anti-CdI2-type dititanium oxide by GGA-PBEsol (remark: without LO-TO splitting) → highest phonon wavenumber at q = 0 (without LO–TO splitting) 506 1/cm
LiSTl in P3m1, trigonal, +3.38% shear, axes [0001] and [1-100] by HSEsol → calculated Eg 1.78 eV
AlPt₂Y in R-3m, rhombohedral by GGA-PBEsol → E_form -1.09 eV/atom
Sb4Se3 in R-3m, at 1 GPa by PET-OMat-S+D3(BJ) (machine-learned potential) → lowest q = 0 optical phonon frequency ν_opt (minus sign if imaginary) 39.21 1/cm
3R-WS2 in R3m, +4.5% shear strain between [11-20] and [0001] by DD-RSH-CAM → calculated Eg 1.77 eV; vs observed: unstrained WS2 (3R, R3m): optical gap 2.07 eV
NiAuAgIn2 in P3m1 by r²SCAN (remark: without LO-TO splitting) → highest phonon wavenumber at q = 0 (without LO–TO splitting) 194 1/cm
Rh₃SrZn₂ in P6/mmm, hexagonal by optB88-vdW → atomic volume 17.8 Å³ per atom
Ti2InC in P63/mmc by GGA-PBEsol → phonon-limited basal-plane resistivity at 300 K 8.461 μΩ·cm, e-ph resistivity at 300 K (I ∥ c) 39.90 μΩ·cm, electron-phonon interaction constant lambda 0.125, electronic mean free path ℓ at 300 K 18.56 nm; vs observed: resistivity 20 μΩ cm (polycrystal, 295 K)
CdF₆Pt in R-3, rhombohedral by LDA (remark: without LO-TO splitting) → highest phonon wavenumber at q = 0 (without LO–TO splitting) 619 1/cm
MgCd2Zn2S5 in Imm2 by BLYP → E_form -0.99 eV/atom
AlCd₂O₂P in Cmc2₁, orthorhombic by r²SCAN → maximum phonon frequency at Γ (simulation cell) 697.9 1/cm
HgZnSeS in Cc, -1.2% uniaxial strain along [010] by MACE-MPA-0 (machine-learned potential) → atomic volume 25.0 Å³ per atom